Computed values

With HSE06, we obtain for BaMgOPo (space group P63mc) (+2% biaxial strain in the (0001) plane) a V/N of 29.2 Å³ per atom.
Calculations on baddeleyite-type NbNO (space group P21/c) with DSH yield a calculated smallest direct gap of 3.056 eV. Experimentally, NbNO (P21/c) has a band gap of 2.1 eV (film).
Calculations on ScCu4In (space group F-43m) (+1.6% uniaxial strain along [001]) with PET-OMat-S (machine-learned potential) yield an energy relative to the unstrained structure of 1.297 meV/atom and an applied uniaxial stress (σ > 0 for tension) of 1.730 GPa.
With PBEsol, we obtain for TiNbAl$_{4}$ (space group F$\bar{4}$3m) a room-temperature resistivity of 25.5 μΩ cm.
Calculations on Bi$_{3}$FeO (space group Pm$\bar{3}$m) with LDA (remark: not the ground state; without LO-TO splitting) yield a highest Γ-point phonon frequency of 247 cm^-1.
With HSE06, we obtain for ScPd2Mg2 (space group P-3m1) a bulk elastic modulus of 79 GPa.
Calculations on Sr$_{2}$BaCaMg$_{2}$P$_{2}$As$_{2}$ (space group Cm) with AK13 yield a calculated electronic band gap of 2.15 eV.
With DD-r2SCANH+SOC, we obtain for YSbV$_{2}$O$_{8}$ (space group I$\bar{4}$m2) a calculated smallest direct gap of 3.965 eV.
With r2SCAN, we obtain for FeCo4Al3 (space group P4/mmm) an E$_{f}$ of -0.46 eV/atom.
Calculations on TaIr2B4 (space group Immm) with PBEsol yield a bulk elastic modulus of 338 GPa.
With TPSS, we obtain for Cd3Hg2S5 (space group R3m) (remark: doubtful: it includes the strain energy of another functional's geometry) an E$_{f}$ of -0.40 eV/atom.
With PBEsol, we obtain for Y$_{2}$NiCu (space group Amm2) an E$_{f}$ of -0.34 eV/atom.
With ωB97X, we obtain for cubic KTaO$_{3}$ (+1% [110] uniaxial strain) a calculated smallest direct gap of 9.031 eV. Measurements on unstrained KTaO3 (Pm-3m) find a smallest direct gap of 4.15 eV (295 K, spectroscopic ellipsometry).
Calculations on Mg$_{2}$Ge (space group P$\bar{6}$2m) with HSEsol yield a calculated electronic band gap of 0.00 eV. In the lab, Mg2Ge (Fm-3m) shows a band gap of 0.74 eV (extrapolated to 0 K).
Calculations on KAuC2 (space group P42/mmc) with PET-OMat-S (machine-learned potential) (remark: without LO-TO splitting) yield a highest Γ-point phonon frequency of 2012 cm^-1. Measurements on KAuC2 (P4/mmm) find a highest zone-centre phonon of 1997 cm⁻¹ (powder, Raman).
Calculations on CoPdSn$_{4}$ (space group P4/mmm) with HSE06 yield a density of electronic states g(E) within roughly 0.2 eV on either side of the Fermi level of 0.329 states/eV per atom.
Calculations on MgZrIn6 (space group P4/mmm) with PBEsol yield a bulk elastic modulus of 63 GPa.
Calculations on arsenopyrite-type FeAsTe (-3% [010] uniaxial strain) with N12 yield a calculated electronic band gap of 0.67 eV.
Calculations on Sc$_{2}$AlF$_{9}$ (space group P$\bar{3}$m1) (under biaxial strain of -2.4% in the (0001) plane) with PET-MAD-S 1.6 (machine-learned potential) yield a V/N of 14.4 Å³ per atom.
With r2SCAN+rVV10, we obtain for W2Cr3Fe (space group Amm2) (on the lattice of W2Cr3Mo) a density of electronic states g(E) within roughly 0.2 eV on either side of the Fermi level of 0.713 states/eV per atom, a spin polarization around the Fermi energy of 31.28 % and a largest local spin magnetic moment μ$_{spin}$ of 2.516 μB.
Calculations on Nb$_{2}$IrCu (space group P4/mmm) (in the Nb$_{2}$IrPd lattice) with r2SCAN (remark: doubtful) yield an ab-plane electron-phonon resistivity at 300 K of 29.20 μΩ cm, a c-axis ρ$_{e}$-ph at 300 K of 42.67 μΩ cm, a λ$_{e}$-ph of 1.217 and a mean free path l$_{e}$ of conduction electrons at 300 K of 2.924 nm.
Calculations on AgAu5Zn2 (space group I4/mmm) with SOGGA yield a calculated electronic band gap of 0.00 eV.
With LDA, we obtain for Pt$_{3}$IrSi$_{2}$ (space group P$\bar{4}$m2) (remark: doubtful: it includes the strain energy of another functional's geometry) an E$_{f}$ of -0.72 eV/atom.
With M11-L, we obtain for MgHfN$_{2}$ (space group I4$_{1}$/amd) (+3.6% [100] uniaxial strain) a calculated smallest direct gap of 1.242 eV.
With LDA, we obtain for Ga$_{5}$PAs$_{3}$Sb (space group Imm2) a V/N of 22.7 Å³ per atom.
With mBEEF, we obtain for CdZnTe$_{2}$ (space group Pmm2) a calculated smallest direct gap of 1.299 eV.
With M06-HF, we obtain for MgZn$_{2}$S$_{3}$ (space group P3m1) (in the MgZn$_{2}$Se$_{3}$ lattice) a calculated electronic band gap of 7.66 eV.
With r2SCAN, we obtain for YSi$_{2}$NbO$_{8}$ (space group I$\bar{4}$m2) (remark: doubtful) a conduction-band effective mass of 2.42 m_0.
With PBEsol, we obtain for CuSnSbTe (space group R3m) an elastic stiffness constant C$_{13}$ of 30.90 GPa, an elastic stiffness constant C$_{33}$ of 95.21 GPa, an elastic stiffness constant C$_{44}$ of 16.83 GPa, a ν$_{VRH}$ of 0.325, an aggregate compressional wave velocity V$_{P}$ of 3.582 km s⁻¹ and a polycrystalline shear wave velocity of 1.822 km s⁻¹.
With PBEsol, we obtain for Cd$_{3}$HgS$_{2}$Te$_{2}$ (space group R3m) an elastic stiffness constant C$_{44}$ of 12.12 GPa, a ν$_{VRH}$ of 0.364, an aggregate compressional wave velocity V$_{P}$ of 3.338 km s⁻¹, a polycrystalline shear wave velocity of 1.544 km s⁻¹ and an elastic Debye temperature θ$_{D}$ of 167.8 K.
Calculations on HfTa$_{2}$V$_{3}$C$_{3}$ (space group P3m1) with HSE06 yield a density of electronic states g(E) within roughly 0.2 eV on either side of the Fermi level of 0.397 states/eV per atom.
With r2SCAN, we obtain for Cd$_{5}$MgS$_{4}$TeSe (space group Pm) a V/N of 27.0 Å³ per atom.